DFT results

| Crystal | Symmetry | Case | Method | Remark | Result | experimental value |
|---|---|---|---|---|---|---|
| MgPbSe$_2$ | P$\bar{1}$ | - | hybrid DFT (HSE06) | - | calculated widest gap near the Fermi level 1.221 eV; calculated gap between filled and empty levels 1.221 eV | - |
| wolframite-type gallium tantalate | - | Zn$_{\mathrm{Ta}}$ center, 1 in 4 | HISS | - | calculated widest gap near the Fermi level 2.632 eV; calculated gap between filled and empty levels 0.425 eV; net spin moment of the cell 3 μB; largest spin moment on one atom 0.842 μB | undoped GaTaO4 (P2/c): band gap = 4.61 eV (powder, diffuse reflectance) |
| CsCdZn$_3$As$_3$ | Pmm2 | - | hybrid DFT (HSE06) | - | calculated widest gap near the Fermi level 0.600 eV; calculated gap between filled and empty levels 0.600 eV | - |
| Zn6S5Se | C222 | - | DFT (PBEsol) | - | calculated widest gap near the Fermi level 1.901 eV; calculated gap between filled and empty levels 1.901 eV | - |
| CuBiHfS4 | Imma | neutral Hf vacancy, 28-atom cell | DFT (PBEsol) | doubtful: the moment doesn't fit the electron count, so bands are partly filled on this k-mesh | calculated widest gap near the Fermi level 0.390 eV; calculated gap between filled and empty levels 0.000 eV | - |
| Na2PbMnCl6 | R3 | - | DD-PBE0 | - | calculated widest gap near the Fermi level 5.598 eV; calculated gap between filled and empty levels 5.598 eV; largest spin moment on one atom 4.585 μB | - |
| Ca2Al2O5 | Ima2 | - | hybrid DFT (HSE06) | - | calculated widest gap near the Fermi level 5.304 eV; calculated gap between filled and empty levels 5.304 eV | - |
| Mg$_2$HgZn$_2$Se$_5$ | Cm | - | DFT (PBEsol) | - | calculated widest gap near the Fermi level 0.530 eV; calculated gap between filled and empty levels 0.530 eV | - |
| BeSe (beryllium selenide) | - | two-dimensional structure | DFT (r2SCAN) | - | calculated widest gap near the Fermi level 3.612 eV; calculated gap between filled and empty levels 3.612 eV | - |
| Mg$_3$Cd$_2$Zn$_3$O$_8$ | P3m1 | - | PBE0-1/3 | - | calculated widest gap near the Fermi level 3.704 eV; calculated gap between filled and empty levels 3.704 eV | - |
| HfS$_3$ (hafnium trisulfide) | P2$_1$/m | - | vdW-DF3-opt1 | - | calculated widest gap near the Fermi level 1.027 eV; calculated gap between filled and empty levels 1.027 eV | optical gap = 2.8 eV (ZrSe3 type, optical absorption) |
| Hg2Mo2O7 | P-1 | W substituting for Mo (site 1 of 2), 1 in 8 | SOGGA11 | - | calculated widest gap near the Fermi level 2.255 eV; calculated gap between filled and empty levels 2.255 eV | - |
| Na2TlAs | P21/m | Pb substituting for Na (next to 4 As, 5 Na and 3 Tl), 1 in 24 | DFT (r2SCAN) | - | calculated widest gap near the Fermi level 0.520 eV; calculated gap between filled and empty levels 0.000 eV | - |
| Ga$_7$PAs$_2$Sb$_4$ | Imm2 | - | CAM-B3LYP | - | calculated widest gap near the Fermi level 2.975 eV; calculated gap between filled and empty levels 2.975 eV | - |
| Ag2Cr2O7 | C2/m | Nb substituting for Cr, 1 in 6 | hybrid DFT (HSE06) | doubtful: the cells may be in different spin or electronic states, so their differences needn't come from the stated change | calculated widest gap near the Fermi level 1.673 eV; calculated gap between filled and empty levels 0.000 eV | - |
| Ga3Al2P3Sb2 | Cm | Ge substituting for P (site 2 of 2), 1 in 9 | PBEsol+D3(BJ) | - | calculated widest gap near the Fermi level 0.588 eV; calculated gap between filled and empty levels 0.000 eV | - |
| BaB$_2$SiSe$_6$ | P1 | neutral Vac$_{\mathrm{Se}}$ center (site 4 of 6), 30-atom cell | hybrid DFT (HSE06) | - | calculated widest gap near the Fermi level 2.865 eV; calculated gap between filled and empty levels 2.865 eV | - |
| Zn3S2Se | P-4m2 | Te substituting for Se, 1 in 8 | DD-RSH-CAM | - | calculated widest gap near the Fermi level 3.093 eV; calculated gap between filled and empty levels 3.093 eV | - |
| GeBi$_2$Te$_4$ | R$\bar{3}$m | Co$_{\mathrm{Bi}}$ center, 1 in 8 | hybrid DFT (HSE06) | - | calculated widest gap near the Fermi level 0.947 eV; calculated gap between filled and empty levels 0.947 eV | undoped GeBi2Te4 (R-3m): band gap = 0.18 eV |
| Ba$_4$As$_2$ClI | P2/m | - | hybrid DFT (HSE06) | - | calculated widest gap near the Fermi level 1.742 eV; calculated gap between filled and empty levels 1.742 eV | - |
| Ba4PtO6 | R-3c | neutral O vacancy, 44-atom cell | hybrid DFT (HSE06) | - | calculated widest gap near the Fermi level 3.155 eV; calculated gap between filled and empty levels 3.155 eV | - |
| InNbO$_4$ (indium niobate) | Pnc2 | Si$_{\mathrm{In}}$ center, 1 in 4 | hybrid DFT (HSE06) | - | calculated widest gap near the Fermi level 3.070 eV; calculated gap between filled and empty levels 0.806 eV; net spin moment of the cell 1 μB; largest spin moment on one atom 0.512 μB | - |
| Hg$_7$BiO$_8$ | Cm | far pair | DFT (LDA) | - | calculated widest gap near the Fermi level 1.080 eV; calculated gap between filled and empty levels 1.080 eV | - |
| Cd$_4$OF$_6$ | P4$_2$/nmc | S$_{\mathrm{F}}$ center (site 1 of 2), 1 in 24 | r2SCAN+rVV10 | doubtful | calculated widest gap near the Fermi level 1.331 eV | - |
| ordered Cd$_{0.5}$Zn$_{0.5}$S | I$\bar{4}$m2 | Te$_{\mathrm{S}}$ center (next to 2 Cd and 2 Zn), 1 in 16 | PBEsol+U | - | calculated widest gap near the Fermi level 1.014 eV; calculated gap between filled and empty levels 1.014 eV | - |
| MgPbF$_6$ | R$\bar{3}$ | Sn$_{\mathrm{Pb}}$ center, 1 in 4 | DD-RSH-CAM | - | calculated widest gap near the Fermi level 9.530 eV; calculated gap between filled and empty levels 9.530 eV | - |
| Cu$_5$Si$_{10}$Ge$_2$P$_{13}$ | Cm | close pair | hybrid DFT (HSE06) | - | calculated widest gap near the Fermi level 0.831 eV; calculated gap between filled and empty levels 0.831 eV | - |
| NiC$_4$N$_6$ (nickel(II) dicyanamide) | P4$_2$/mnm | Sb$_{\mathrm{Ni}}$ center, 1 in 4 | DD-PBE0 | - | calculated widest gap near the Fermi level 3.621 eV; calculated gap between filled and empty levels 0.000 eV; net spin moment of the cell 5 μB; largest spin moment on one atom 1.729 μB | - |
| Mg$_4$TiSiO$_8$ | C2/m | - | hybrid DFT (HSE06) | - | calculated widest gap near the Fermi level 4.505 eV; calculated gap between filled and empty levels 4.505 eV | - |
| K$_2$NaInAs$_2$ | C2/c | Ge$_{\mathrm{As}}$ center, 1 in 8 | AM05 | doubtful | calculated widest gap near the Fermi level 0.235 eV | - |
| RbAlS$_2$ | Ama2 | - | hybrid DFT (HSE06) | - | calculated widest gap near the Fermi level 4.180 eV; calculated gap between filled and empty levels 4.180 eV | - |
| cubic double perovskite strontium aluminum tantalate | - | bismuth dopant on an aluminum site, 1 in 4 | hybrid DFT (HSE06) | - | calculated widest gap near the Fermi level 3.486 eV; calculated gap between filled and empty levels 3.486 eV | - |